DFT results

Crystal; Symmetry; System; Theory; Remark; Result; experiment
spinel Yb2MgS4; -; -; r²SCAN; -; volume per atom 24 Å³ per atom; volume 23.49 Å³/atom (diffraction)
high-temperature clinoenstatite (MgSiO3); C2/c; -; DD-RSH-CAM; -; calculated minimum direct energy gap less the fundamental gap with the dielectric-dependent range-separated hybrid DD-RSH-CAM 0.15 eV; -
Y2SnTe; P4/mmm; -; r2SCAN+rVV10; -; volume per atom 29 Å³ per atom; -
calcium metasilicate-walstromite; -; -; r²SCAN; -; max. principal κL (300 K, BTE, r2SCAN) 3.61 W m⁻¹ K⁻¹; -
BaTmCo4O7; P1; -; r2SCAN+U+rVV10; "4f moments left out; the magnetic order is undecided"; total magnetic moment per atom 0.0 Bohr magnetons per atom; -
La2CuInS5; Pnma; -; HSE06; -; total magnetic moment per atom 0.0 Bohr magnetons per atom; -
HfTi4Bi4(120) slab; I4/m; -; r²SCAN; -; work function φ 4.0 eV; -
Ti4CO; I-4m2; spin-orbit: if heavy; anisotropic Eliashberg theory in r2SCAN; -; anisotropic Eliashberg Tc (r2SCAN, with any spin-orbit correction) 1.7 K; -